Simulation summary

[r²SCAN+rVV10] barium magnesium antimonide (BaMg₂Sb₂) (P3̄m1) (remark: without LO-TO splitting): highest zone-center phonon = 246 cm⁻¹
[r2SCAN meta-GGA] double perovskite Ca₃WO₆ (remark: without LO-TO splitting): highest zone-center phonon = 812 cm⁻¹; vs lab value: highest zone-centre phonon 811 cm⁻¹ (powder, Raman)
[r2SCAN meta-GGA] strontium gallium tantalum oxide (Sr₂GaTaO₆) (I4/m) (remark: without LO-TO splitting): highest zone-center phonon = 854 cm⁻¹
[HSE06 hybrid DFT] NaScTi2O6 (Pmn21) (remark: without LO-TO splitting): highest zone-center phonon = 822 cm⁻¹